| Compound | Symmetry | Case | Functional | Remark | Result | measured |
|---|---|---|---|---|---|---|
| molybdenum ditelluride (MoTe2) | - | two-dimensional structure, uniaxial strain of +2.4% parallel to the shortest primitive vector | GGA-PBEsol | - | lowest q = 0 optical phonon frequency ν_opt (minus sign if imaginary) 117.3 1/cm | - |
| GeSiO4 | Ima2 | - | LDA | - | atomic volume 20 A^3/atom | - |
| Zr3NbO8 | Pmm2 | - | r²SCAN | doubtful: it includes the strain energy of another functional's geometry | formation energy -3.5 eV per atom | - |
| CsCoNb2O7 | Pmc21 | - | r²SCAN | - | magnetization M 0.0 μB per atom | - |
| alpha-germanium monosulfide | - | ε_biax = +2.4% in the (100) plane, all other strains zero | GLLB-SC | doubtful | average electron effective mass 0.70 mₑ | - |
| chromium borate (CrBO3) | R-3c | - | r²SCAN | - | cell length a 4.587 Å; unit-cell parameter c 14.28 Å; D_calc 4.243 g cm⁻³; average nearest-neighbor distance 1.503 Å | a = 4.573, c = 14.23 Å (diffraction) |
| Al4P3As | P-4m2 | +0.75% (001) biaxial strain | mBJ | - | calculated lowest direct bandgap 2.294 eV | - |
| CdCl2-type nickel(II) chloride | - | +1% (0001) biaxial strain | rev-vdW-DF2 | - | lattice strain Δd/d0 of the (0001) planes -0.693 % | - |
| TaHfW2N4 | Pmm2 | ordering with Pmm2 symmetry, 44% of pairs unlike | r²SCAN | - | density of states within about 0.4 eV of the Fermi energy 0.267 states/eV per atom | - |
| PbMgSSe | P3m1 | P = 2 GPa | GGA-PBE | - | atomic volume 30 A^3/atom | - |
| Fe2PtNi | Pmm2 | - | GGA-PBEsol | - | atomic volume 12 A^3/atom | - |
| CsRbPtI6 | F-43m | - | GGA-PBEsol | - | atomic volume 39 A^3/atom | - |
| Cs4SeS4 | P-43m | +4.5% (111) biaxial strain | HSE06@PBE | - | calculated lowest direct bandgap 2.006 eV | - |
| cubic Pt3Al | - | - | GGA-PBEsol | - | formation energy -0.7 eV per atom | Pt3Al (P4/mbm): formation enthalpy = -280 kJ/mol (quoted from the de Boer 1988 and Pretorius 1991 compilations) |
| rhodium ditelluride (RhTe2) | Pnnm | +1% [010] uniaxial strain, lateral dimensions fixed | GGA-PBEsol | doubtful: the average over energy may be far from the value at the Fermi level itself, and can even change the other way | density of states within about 0.2 eV of the Fermi energy 0.735 states/eV per atom | - |
| VZr2N3 | I4/mmm | - | MACE-MPA-0 (machine-learned potential) | - | elastic modulus C44 88.36 GPa; Hill-averaged Poisson ratio 0.299; longitudinal wave velocity of the polycrystalline aggregate 7.576 km s⁻¹; S-wave velocity of the polycrystalline material 4.057 km s⁻¹; ΘD (elastic) 599.8 K | - |
| NiCu2Al | F-43m | - | GGA-PBE | - | atomic volume 12 A^3/atom | - |
| Cd2SnGeO6 | R3 | - | LDA | - | formation energy -1.8 eV per atom | - |
| SrPbZr2O6 | Pmm2 | - | r²SCAN | doubtful: it includes the strain energy of another functional's geometry | formation energy -3.2 eV per atom | - |
| LaAgO3 | Pm-3m | P = 15 GPa | rSCAN | - | density of states within about 0.2 eV of the Fermi energy 0.154 states/eV per atom | - |
| tin dioxide (SnO2) | C2 | +1% (001) biaxial strain | PET-OMAD-S (machine-learned potential) | - | atomic volume 27 A^3/atom | unstrained SnO2 (P42/mnm): volume = 11.92 Å³/atom (diffraction) |
| ZrTiCo2P2 | P-4m2 | - | r2SCAN+rVV10 | - | atomic volume 14 A^3/atom | - |
| InBSb2 | R3m | at 1.5 GPa | AM05 | - | density of states within about 0.2 eV of the Fermi energy 0.236 states/eV per atom | - |
| tetragonal SrC2 | I4/mmm | +3% uniaxial strain along [001] | GGA-PBE | - | lowest q = 0 optical phonon frequency ν_opt (minus sign if imaginary) 173.1 1/cm | - |
| Cr3CoAg3O8 | C2/m | - | PBE+U | - | cell length a 10.31 Å; cell parameter along the b axis 6.016 Å; unit-cell parameter c 7.226 Å; lattice angle β of the conventional cell 120.5 deg | - |
| CdZn3SSe3 | R3m | [1-100] axis strained uniaxially by -2% | SevenNet-l3i5 (machine-learned potential) | - | strain-induced change in total energy 1.623 meV per atom; longitudinal stress in uniaxial tension (+) or compression (−) -1.060 GPa | - |
| LaPd2Ge2 | I4/mmm | +4.5% shear strain between [100] and [001] | GGA-PBE | - | density of states within about 0.2 eV of the Fermi energy 0.565 states/eV per atom; strain-induced change in total energy 6.095 meV per atom; shear stress component 2.166 GPa | - |
| NaLi3Ta2Nb2O12 | Cm | +3% biaxial strain in the (001) plane | GGA-PBE | - | cell length a 13.87 Å; cell parameter along the b axis 7.084 Å; unit-cell parameter c 7.711 Å; D_calc 4.155 g cm⁻³; average nearest-neighbor distance 1.928 Å; minimum first-shell distance around O 1.788 Å | - |
| Cu7Ga | P2/m | - | GGA-PBEsol | - | electronic DOS g(EF) 0.328 states/eV per atom | - |
| double perovskite Na2LiAlH6 | - | [110] axis strained uniaxially by +2% | GGA-PBEsol | - | lowest q = 0 optical phonon frequency ν_opt (minus sign if imaginary) -302.5 1/cm; one-third of the trace of the high-frequency dielectric tensor 3.760; orientationally averaged refractive index in the long-wavelength limit 1.939 | - |
| Sn2Zn3O5 | Imm2 | - | SevenNet-l3i5 (machine-learned potential) | - | Voigt–Reuss–Hill shear modulus 12.24 GPa; Hill Young's modulus EH 32.00 GPa; Hill-averaged Poisson ratio 0.307; longitudinal wave velocity of the polycrystalline aggregate 2.950 km s⁻¹; S-wave velocity of the polycrystalline material 1.557 km s⁻¹; ΘD (elastic) 202.0 K | - |
| Sn2Si3Ge5 | I-4m2 | -1.2% biaxial strain in the (001) plane | MACE-MPA-0 (machine-learned potential) | - | atomic volume 24 A^3/atom | - |